Calculated properties

Formula  Symmetry  lab value  Theory  Result
NaICl2  P6_3/mmc  -  r2SCAN  relative permittivity εr (electronic contribution, averaged over directions) 3.102; n_avg (long-wavelength limit, mean over directions) 1.761
GaN  -  band gap 3.4 eV (wurtzite, optical)  WC  calculated electronic band gap 1.86 eV